Computed values

PdNb₂Te₆ (palladium niobium telluride), free-standing 2D crystal
functional: rev-vdW-DF2
electron work function: 4.8 eV

InGaSe₂ (indium gallium selenide), free-standing 2D crystal, +4.8% biaxial strain in its plane
functional: PET-OMat-S (machine-learned potential)
strain energy per atom: 31.53 meV atom⁻¹
mean normal membrane stress (tension positive): 2.813 N/m

intermetallic RhCo₃ (space group P6̄m2)
functional: revPBE
remark: doubtful: it includes the strain energy of another functional's geometry
enthalpy of formation: 0.0 eV per atom

TaNbSe8 (space group P422)
functional: LAK
density of states at the Fermi level: 0.238 states/eV per atom

21R-silicon carbide (space group R3m), +1.5% uniaxial strain along [0001]
functional: DFT (PBEsol)
mean atomic volume: 10 Å³/atom
measured: unstrained SiC (P3m1): volume 10.35 Å³/atom (diffraction)

K2 O7 Sb2 V2 (space group P3̄m1)
functional: r2SCAN meta-GGA
magnetization M: 0.0 μ_B/atom

GaAlNP (space group P3m1)
functional: DFT (PBEsol)
minimum optical phonon frequency ω_min at the Γ point (imaginary modes negative): 72.75 cm^-1

KRuSn₂O₆ (potassium ruthenium tin oxide) (space group P4/mmm)
functional: CHGNet 0.3.0 (machine-learned potential)
remark: without LO-TO splitting
maximum zone-center phonon frequency (no LO-TO splitting): 849 cm^-1